DFT results

r²SCAN+U run on Co11VO16 (R-3m) finished: largest local moment = 2.46 μ_B, magnetization = 0.00 T, E(lowest non-FM order) − E(FM) = -23 meV per magnetic atom
r²SCANh run on ferric arsenate (FeAsO4) (I4_1md) finished: largest local moment = 3.94 μ_B, magnetization = 0.00 T, E(lowest non-FM order) − E(FM) = -96 meV per magnetic atom; vs experiment: FeAsO4 (P21/c): ordered moment = 4.01 μB (for Fe, 4.2 K, time-of-flight neutron powder diffraction)
r²SCAN+U run on Tl2CuCoCl6 (Cmc2_1) finished: largest local moment = 2.61 μ_B, magnetization = 0.00 T, E(lowest non-FM order) − E(FM) = -86 meV per magnetic atom
r2SCAN run on NaMn2HO2 (Imm2) finished: largest local moment = 3.58 μ_B, magnetization = 0.00 T, E(lowest non-FM order) − E(FM) = -235 meV per magnetic atom